First-principles data

| Formula | Space group | System | Functional | Result | observed |
|---|---|---|---|---|---|
| diindium selenide | No. 63 | - | r²SCAN | lattice parameter a 4.122 Å; b 12.82 Å; c-axis length 6.093 Å; density 6.366 g/cc; ⟨d$_{NN}$⟩ 2.885 Å; minimum nearest-neighbour distance 2.870 Å | In2Se (phase not stated): density = 6.17 g/cm³ |
| ZrNbMo | No. 74 | W$_\text{Mo}$, 25% W doping | r²SCAN | lattice parameter a 5.369 Å; b 5.577 Å; c-axis length 7.697 Å; mean dopant–neighbour distance over the 6 closest atoms 2.725 Å; per-atom volume change ΔV/V$_0$ 0.167 % | - |
| Sc$_4$GaAl$_2$N$_7$ | No. 8 | Ti$_\text{Sc}$ (site 3 of 4), 1-in-12 replacement | r²SCAN | lattice parameter a 13.39 Å; b 3.061 Å; c-axis length 7.512 Å; mean dopant–neighbour distance over the 6 closest atoms 2.129 Å; per-atom volume change ΔV/V$_0$ -1.108 % | - |
| Ca2Zn3Ga4Si | C222 | - | r²SCAN | lattice parameter a 5.816 Å; b 5.821 Å; c-axis length 10.99 Å | - |
| MgB4 | Pnma | As substituting for B (6-fold site), 1 in 32 | r²SCAN | lattice parameter a 5.524 Å; b 4.447 Å; c-axis length 7.542 Å; mean dopant–neighbour distance over the 6 closest atoms 2.056 Å; per-atom volume change ΔV/V$_0$ 4.264 % | - |
| L12 Fe$_3$Pt | - | - | r²SCAN | lattice parameter a 3.745 Å; density 11.46 g/cc; ⟨d$_{NN}$⟩ 2.648 Å; minimum nearest-neighbour distance 2.648 Å | a = 3.73 Å (L1_2 cubic) |
| InCrBF$_6$ | No. 1 | O$_\text{F}$ (site 4 of 6), 16.7% O doping | r²SCAN | lattice parameter a 4.704 Å; b 5.181 Å; c-axis length 5.059 Å; ⟨d$_{NN}$⟩ at the dopant site 1.380 Å; per-atom volume change ΔV/V$_0$ -19.14 % | - |
| Sc$_4$In$_3$AlN$_8$ | No. 160 | Hf$_\text{Sc}$ (site 1 of 4), 25% Hf doping | r²SCAN | lattice parameter a 3.191 Å; c-axis length 62.84 Å; mean dopant–neighbour distance over the 6 closest atoms 2.250 Å; per-atom volume change ΔV/V$_0$ 0.792 % | - |
| In4PAs3 | Pm | - | r²SCAN | lattice parameter a 7.021 Å; b 4.276 Å; c-axis length 7.401 Å | - |
| CaMn$_2$I$_6$ | No. 162 | Te$_\text{I}$, 1-in-18 replacement | r²SCAN+rVV10 | lattice parameter a 7.323 Å; c-axis length 6.890 Å; mean dopant–neighbour distance over the 3 closest atoms 2.869 Å; per-atom volume change ΔV/V$_0$ -0.874 % | - |
| inverse Heusler Fe$_2$CoGe | - | - | r²SCAN | lattice parameter a 5.689 Å | a = 5.78 Å (polycrystal, 295 K, X-ray diffraction) |
| TiWNiCu | P4mm | Pt substituting for Cu, 1 in 8 | r²SCAN | lattice parameter a 2.673 Å; c-axis length 7.601 Å; mean dopant–neighbour distance over the 12 closest atoms 2.720 Å; per-atom volume change ΔV/V$_0$ 0.785 % | - |
| La$_2$Au$_4$ZnGa$_3$ | No. 115 | Cd$_\text{Ga}$ (5-fold site), 1-in-12 replacement | r²SCAN | lattice parameter a 4.487 Å; c-axis length 10.43 Å; mean dopant–neighbour distance over the 5 closest atoms 2.768 Å; per-atom volume change ΔV/V$_0$ 0.970 % | - |
| kesterite-type Cu$_2$ZnGeTe$_4$ | - | Sc$_\text{Cu}$ (site 2 of 2), 1-in-8 replacement | r²SCAN | lattice parameter a 6.094 Å; c-axis length 12.15 Å; mean dopant–neighbour distance over the 4 closest atoms 2.781 Å; per-atom volume change ΔV/V$_0$ 3.651 % | - |
| Ga$_4$AlP$_2$As$_3$ | No. 44 | - | r²SCAN | lattice parameter a 3.947 Å; b 3.948 Å; c-axis length 27.92 Å | - |
| PtCu5 | P4/mmm | - | r²SCAN | lattice parameter a 2.744 Å; c-axis length 9.679 Å; density 11.69 g/cc; ⟨d$_{NN}$⟩ 2.501 Å; average distance from Pt to its 12 nearest neighbors 2.661 Å | - |
| ordered ZnS$_{0.25}$Se$_{0.75}$ | No. 115 | As$_\text{Se}$ (site 2 of 2), 1-in-12 replacement | r²SCAN | lattice parameter a 3.933 Å; c-axis length 11.31 Å; mean dopant–neighbour distance over the 4 closest atoms 2.408 Å; per-atom volume change ΔV/V$_0$ -0.156 % | - |
| Mn$_2$Fe$_4$Co | No. 5 | - | r²SCAN | lattice parameter a 4.659 Å; b 17.72 Å; c-axis length 2.549 Å; density 7.391 g/cc; ⟨d$_{NN}$⟩ 2.517 Å; average distance from Co to its 12 nearest neighbors 2.608 Å | - |
| KTi₃O₆ | P2₁/m | - | r²SCAN | lattice parameter a 9.373 Å; b 2.937 Å; c-axis length 9.388 Å; density 3.850 g/cc; ⟨d$_{NN}$⟩ 1.997 Å; angle β between the conventional lattice vectors a and c 111.5 degrees | - |
| Bi$_2$O$_2$ClBr | No. 99 | Cd$_\text{Bi}$ (site 2 of 2), 1-in-8 replacement | r²SCAN+D3(BJ) | lattice parameter a 3.876 Å; c-axis length 7.799 Å; mean dopant–neighbour distance over the 4 closest atoms 2.379 Å; per-atom volume change ΔV/V$_0$ -1.073 % | - |
| Ag$_2$GaS$_3$ | No. 9 | Se$_\text{S}$ (site 3 of 3), 1-in-24 replacement | r²SCAN | lattice parameter a 6.826 Å; b 12.17 Å; c-axis length 6.697 Å; mean dopant–neighbour distance over the 4 closest atoms 2.550 Å; per-atom volume change ΔV/V$_0$ 0.599 % | - |
| Rb$_2$CdGe | No. 63 | Si$_\text{Ge}$, 1-in-8 replacement | r²SCAN | lattice parameter a 11.01 Å; b 8.348 Å; c-axis length 6.490 Å; mean dopant–neighbour distance over the 2 closest atoms 2.554 Å; per-atom volume change ΔV/V$_0$ -0.203 % | - |
| lanthanum yttriate | No. 187 | - | PBEsol | lattice parameter a 6.112 Å; c-axis length 3.125 Å; density 4.531 g/cc; ⟨d$_{NN}$⟩ 2.320 Å; average distance from Y to its 6 nearest neighbors 2.294 Å | - |
| InGa6As7 | I-4m2 | - | r²SCAN | lattice parameter a 4.050 Å; c-axis length 40.16 Å | - |
| Pd2Cu3 | C2/m | Au substituting for Pd, 1 in 12 | r²SCAN | lattice parameter a 8.225 Å; b 3.769 Å; c-axis length 5.828 Å; mean dopant–neighbour distance over the 12 closest atoms 2.670 Å; per-atom volume change ΔV/V$_0$ 0.675 % | - |
| RbSnBi | No. 186 | - | r²SCAN | lattice parameter a 4.579 Å; c-axis length 13.63 Å | - |
| CdHgZnTe$_3$ | No. 156 | - | r²SCAN | lattice parameter a 4.533 Å; c-axis length 22.27 Å | - |
| L10 VIr | - | Li$_\text{V}$, 1-in-16 replacement | PBEsol | lattice parameter a 2.728 Å; c-axis length 3.599 Å; mean dopant–neighbour distance over the 12 closest atoms 2.676 Å; per-atom volume change ΔV/V$_0$ -0.407 % | - |
| ordered Sr$_{0.5}$Ca$_{0.5}$Ga | - | (010) surface slab, film thickness ~8 Å, plane indexed on the ordered lattice | PBEsol | lattice parameter a 4.427 Å; b 12.00 Å; ⟨d$_{NN}$⟩ 2.863 Å; out-of-plane distance between the outermost atoms 6.500 Å | - |
| SrLa$_2$Bi$_9$ | No. 123 | - | r²SCAN | lattice parameter a 4.900 Å; c-axis length 15.87 Å | - |
| BaMg$_2$AgGa | No. 107 | Rb$_\text{Ba}$, 1-in-5 replacement | r²SCAN | lattice parameter a 4.809 Å; c-axis length 11.40 Å; mean dopant–neighbour distance over the 16 closest atoms 3.697 Å; per-atom volume change ΔV/V$_0$ 0.427 % | - |
| Sn2S3Se | Cm | As substituting for S (site 3 of 3), 16.7% As | r²SCAN+D3(BJ) | lattice parameter a 13.24 Å; b 3.781 Å; c-axis length 6.531 Å; mean dopant–neighbour distance over the 3 closest atoms 2.689 Å; per-atom volume change ΔV/V$_0$ -2.529 % | - |